First-principles data

- zinc metaphosphate (ZnP<sub>2</sub>O<sub>6</sub>) [Cc, No. 9], (100)-oriented surface, outermost layer half a layer of O, subsurface O and 2 P, from the bulk band edges: hybrid DFT (HSE06) EA 4.61 eV
- (001)-oriented Nb<sub>2</sub>PS<sub>10</sub> surface [P2<sub>1</sub>2<sub>1</sub>2, No. 18], outermost layer S, subsurface 2 S, from the bulk band edges: hybrid DFT (HSE06) EA 3.40 eV
- (01-12)-oriented NASICON-type MnTi<sub>4</sub>(PO<sub>4</sub>)<sub>6</sub> surface, outermost layer P, subsurface 2 O, from the bulk band edges: r2SCAN+U EA 6.51 eV
- (101)-oriented BaY<sub>2</sub>PtO<sub>5</sub> surface [P4/mbm, No. 127], outermost layer Y, subsurface O, from the bulk band edges: hybrid DFT (HSE06) EA 0.87 eV
- (010)-oriented La<sub>2</sub>Se<sub>2</sub>S surface [Cmc2<sub>1</sub>, No. 36], outermost layer Se, subsurface La, from the bulk band edges: r2SCAN+rVV10 EA 4.68 eV
- (10-10)-oriented layered lithium niobite surface, outermost layer Nb (out of NbO<sub>2</sub>), subsurface 2 O (out of NbO<sub>2</sub>) and 2 Li, from the bulk band edges: DFT (r2SCAN) EA 1.70 eV
- (010)-oriented Fe<sub>2</sub>GeO<sub>5</sub> surface [P-1, No. 2], outermost layer Fe<sub>2</sub>O<sub>4</sub>, subsurface FeGe<sub>2</sub>O<sub>4</sub>, from the bulk band edges: hybrid DFT (HSE06) EA 4.20 eV
- (101)-oriented Cs<sub>4</sub>TlSbCl<sub>12</sub> surface [I4<sub>1</sub>/amd, No. 141], outermost layer Cl (out of TlCl<sub>4</sub>), subsurface half a layer of Cl, SbCl<sub>2</sub> (out of SbCl<sub>3</sub>) and Cl, from the bulk band edges: hybrid DFT (HSE06) EA 5.57 eV
- (010)-oriented Mg<sub>2</sub>GaSbN<sub>4</sub> surface [Pmn2<sub>1</sub>, No. 31], outermost layer Mg<sub>2</sub>N<sub>2</sub>, subsurface GaSbN<sub>2</sub>, from the bulk band edges: hybrid DFT (HSE06) EA 2.89 eV
- (10-10)-oriented wadeite-type Rb<sub>2</sub>TiSi<sub>3</sub>O<sub>9</sub> surface, outermost layer half a layer of O, subsurface O, from the bulk band edges: hybrid DFT (HSE06) EA 2.15 eV
- (110)-oriented La<sub>3</sub>Ta<sub>2</sub>N<sub>5</sub>Se<sub>2</sub> surface [I4/mmm, No. 139], outermost layer half a layer of N, subsurface La<sub>3</sub>Ta<sub>2</sub>NSe<sub>2</sub>, from the bulk band edges: hybrid DFT (HSE06) EA 4.36 eV
- potassium acid oxalate (KHC<sub>2</sub>O<sub>4</sub>) [P2<sub>1</sub>/c, No. 14], (11-2)-oriented surface, outermost layer O, subsurface K, from the bulk band edges: hybrid DFT (HSE06) EA 2.56 eV
- La(H2PO2)3 [P-1], (001) surface, ending in O over H2P and H, from the bulk band edges: DFT (r2SCAN) EA 1.81 eV
- (001)-oriented In<sub>4</sub>GeSb<sub>2</sub>Te surface [I-42m, No. 121], outermost layer half a layer of In, subsurface GeTe, from the bulk band edges: r2SCAN+rVV10 EA 4.41 eV
- (110)-oriented BaNb<sub>8</sub>O<sub>14</sub> surface [Pbam, No. 55], outermost layer half a layer of Ba<sub>2</sub>O<sub>2</sub>, subsurface Nb, from the bulk band edges: hybrid DFT (HSE06) EA 3.09 eV
- (101)-oriented Gd<sub>5</sub>Y<sub>3</sub>O<sub>12</sub> surface [I2<sub>1</sub>2<sub>1</sub>2<sub>1</sub>, No. 24], outermost layer YO<sub>3</sub>, subsurface 2 Gd, from the bulk band edges: hybrid DFT (HSE06) EA 0.32 eV
- BiMnS2Cl [Pnma], (101) surface, ending in Cl over S, from the bulk band edges: DFT (r2SCAN) EA 3.90 eV
- (110)-oriented ZnSn<sub>2</sub>O<sub>5</sub> surface [Cmcm, No. 63], outermost layer 2 O, subsurface O, from the bulk band edges: hybrid DFT (HSE06) EA 4.71 eV
- kalininite (zinc thiochromite), (110)-oriented surface, outermost layer half a layer of S, subsurface half a layer of Cr, half a layer of S and ZnCrS<sub>2</sub>, from the bulk band edges: hybrid DFT (HSE06) EA 4.95 eV
- (112)-oriented scheelite-type silver pertechnetate surface [I4<sub>1</sub>/a, No. 88], outermost layer O, subsurface O, O and O, from the bulk band edges: hybrid DFT (HSE06) EA 5.41 eV
- (100)-oriented Ba<sub>2</sub>Si<sub>5</sub>N<sub>8</sub> surface [Pmn2<sub>1</sub>, No. 31], outermost layer half a layer of Si<sub>2</sub>N<sub>4</sub>, subsurface Ba<sub>2</sub>Si<sub>3</sub>N<sub>4</sub>, from the bulk band edges: hybrid DFT (HSE06) EA 1.61 eV
- (101)-oriented orthorhombic germanium(II) sulfide surface [Pnma, No. 62], outermost layer half a layer of Ge, subsurface Ge and S, from the bulk band edges: hybrid DFT (HSE06) EA 3.57 eV; vs experiment: GeS (Pnma): electron affinity 4.11 eV (photoemission ionisation energy minus band gap)
- (100)-oriented HgZn<sub>3</sub>S<sub>4</sub> surface [Pmn2<sub>1</sub>, No. 31], outermost layer S, subsurface 2 Zn, from the bulk band edges: DFT (r2SCAN) EA 4.42 eV
- (100)-oriented orthorhombic strontium tin oxide surface [Pnma, No. 62], outermost layer O, subsurface SrSnO, from the bulk band edges: DFT (r2SCAN) EA 4.21 eV